DFT results

Compound, Space group, System, Theory, Remark, Result, measured
NaAlSiO4, "I-4, no. 82", -, DFT (PBEsol), -, C33 86.33 GPa; C44 36.16 GPa; ν_H 0.255; v_L (polycrystal) 6.379 km s⁻¹; polycrystalline shear wave velocity 3.660 km s⁻¹; Debye characteristic temperature from elastic data 508.9 K, "NaAlSiO4 (nepheline, P63): Poisson's ratio 0.24 (natural mineral, Vishnevya Mts)"
Ba2LaFeO6, Fm-3m, -, BLYP, not the ground state; without LO-TO splitting, maximum zone-center phonon frequency (no LO-TO splitting) 663 cm⁻¹, -
Zr3SnO8, "P-43m, no. 215", -, DFT (PBEsol), -, formation energy per atom -3.0 eV/atom, -
Y2SeS2, "C2/c, no. 15", -, r2SCAN meta-GGA, -, average high-frequency dielectric constant 5.796; n_∞ (orientational average) 2.407, -
KCsS, "P63/mmc, no. 194", -, WC, -, average volume per atom 34 Å3/atom, -
CsRb2NbSe3Te, "Cm, no. 8", under uniaxial strain of +3% in the [010] direction, HSE06 hybrid DFT, -, average volume per atom 41 Å3/atom, -
VMoPd, "P4/nmm, no. 129", -, DFT (PBEsol), -, formation energy per atom -0.2 eV/atom, -
Li2H4O2BrI, Pmm2, -0.5% uniaxial strain along [001], r2SCAN meta-GGA, -, strain-induced change in total energy 0.033 meV/atom; axial stress under uniaxial loading (tensile positive) -0.151 GPa, -
KGeSb, P63mc, -, MACE-MPA-0 (machine-learned potential), -, formation energy per atom -0.3 eV/atom, -
CaMn2As2, "P-3m1, no. 164", -, rev-vdW-DF2, not the ground state, net spin moment 1.7 μB/atom, -
V3B4, Immm, -, HSE06 hybrid DFT, -, average volume per atom 8 Å3/atom, "volume 8.62 Å³/atom (295 K, diffraction)"
L12 Co3Pt, -, -, DFT (PBEsol), -, bulk elastic modulus 236 GPa, -
LiO, "P42/mnm, no. 136", -, HSE06 hybrid DFT, -, computed energy band gap 5.5 eV, "LiO (P63/mmc): optical gap 3.0 eV (powder, 295 K, UV/Vis diffuse reflectance)"
Sc2CdSi2, P4/mbm, -, HSE06 hybrid DFT, without LO-TO splitting, maximum zone-center phonon frequency (no LO-TO splitting) 458 cm⁻¹, -
Fr6Se2IBr, P-6m2, -1% biaxial strain in the (0001) plane, r2SCAN meta-GGA, -, cell length a 8.611 Å; lattice parameter c 9.130 Å; mass density 4.823 g/cm^3; mean nearest-neighbour distance 3.606 Å; shortest center-to-vertex distance in the Br coordination polyhedron 4.306 Å; maximum first-shell bond length around bromine 4.306 Å, -
SrGe2Cl6, "C2/m, no. 12", -, r2SCAN+rVV10, -, m_h* (harmonic average over directions) 2.689 m_e, -
C15 NbCo2, -, "biaxial ε_∥ = +1%, (001) plane", OFR2, -, average volume per atom 12 Å3/atom, unstrained NbCo2 (Fd-3m): volume 12.95 Å³/atom (diffraction)
L21 TiRu2Sn, -, -, r2SCAN meta-GGA, -, minimum optical phonon frequency ω_min at the Γ point (imaginary modes negative) 213.0 cm⁻¹, -
Rb2InBiI6, "R3, no. 146", -, r2SCAN meta-GGA, -, formation energy per atom -1.2 eV/atom, -
Rb2Sn2PSb, "P3m1, no. 156", -, HSE06 hybrid DFT, -, formation energy per atom -0.3 eV/atom, -
MgB2SeS3, Cm, -, HSE06 hybrid DFT, doubtful: it includes the strain energy of another functional's geometry, mixing enthalpy with respect to I4/m MgB2S4 and I4/m MgB2Se4 3.152 meV/atom, -
Ti3Al3Si2C4, "P-3m1, no. 164", -, mBEEF, -, average volume per atom 12 Å3/atom, -
Sr2CaS3, P-3m1, -, GW (G₀W₀@PBE), -, computed minimum direct energy gap 4.631 eV, -
Cd4SnGeO8, "C2/m, no. 12", -, r2SCAN+D3(BJ), -, formation energy per atom -1.5 eV/atom, -